Computed values

crystal, space group, case, theory, remark, result, measured
LiAg3, "Pm-3m, #221", -, OFR2, -, calculated electronic band gap 0.0 eV, -
MnSn, "P2_13, #198", -, GGA-PBEsol, without LO-TO splitting, top zone-centre optical mode 247 1/cm, -
Ni9In2Sb, "P-3m1, #164", -, r²SCAN, -, N(E) within ~0.4 eV of EF 0.741 states/eV per atom; spin polarisation near the Fermi level -32.53 %; highest phonon frequency at q = 0 for the cell used in the calculation 263.4 1/cm; maximum spin magnetic moment on a single atom 0.204 μ_B; ΔE_mix vs. Pm-3m Ni3In and Pm-3m Ni3Sb -16.33 meV atom⁻¹, -
BaAuSn, "P6_3/mmc, #194", -, OFR2, -, N(E) within ~0.2 eV of EF 1.002 states/eV per atom, -
ordered Sn0.5Ge0.2Si0.3, "Imm2, #44", biaxially strained by -1.6% in the (100) plane, HISS, -, total energy per atom referenced to zero strain 6.654 meV atom⁻¹; ⟨σ∥⟩ (tension positive) -2.458 GPa, -
BaTiS3, Cmmm, -, PBEsol+DMFT, -, largest paramagnetic-state d-shell local moment at long times 0.000 μ_B; largest instantaneous d-shell magnetic moment 1.450 μ_B, -
Pb3GeSn2S2Se4, Amm2, -, mBJ, -, average electron effective mass 0.43 mₑ, -
SrMgAu2Si2, "P-3m1, #164", -, BLYP+SOC, doubtful: it includes the strain energy of another functional's geometry, E_form -0.5 eV per atom, -
6H-CdI2, "P3m1, #156", -, r2SCAN+D3(BJ), -, calculated lowest direct bandgap 2.909 eV, "CdI2 (P63mc): smallest direct gap 3.8 eV (at an unstated temperature, by optical reflectivity, on a single crystal)"
ScInAlN3, "P3m1, #156", biaxially strained by -1% in the (0001) plane, QSGW, -, calculated lowest direct bandgap 3.937 eV, -
ScWN3, "Pm, #6", -, GGA-PBEsol, -, lowest optical phonon frequency at Γ (imaginary shown as negative) 128.0 1/cm, -
In3Ga2AsSb4, "R3m, #160", -0.75% strain applied along the [0001] axis, SOGGA, -, total energy per atom referenced to zero strain 0.452 meV atom⁻¹; uniaxial tensile stress (negative in compression) -0.594 GPa, -
InPd, "P6_3/mmc, #194", -, rev-vdW-DF2, -, N(E) within ~0.2 eV of EF 0.355 states/eV per atom; ⟨vF⟩ 9.164 10⁵ m/s, -
Ta4Nb2C3, "P31m, #157", -, HSE, -, N(E) within ~0.2 eV of EF 0.217 states/eV per atom, -
BiCuSeO, "P4/nmm, #129", pressurized to 12 GPa, GGA-PBEsol, -, volume change -10.14 %, -
Cs2Hg2Br2I3Cl, Pm, -, PBEsol+D3(BJ), doubtful, reciprocal of the direction-averaged inverse hole effective mass 2.021 mₑ, -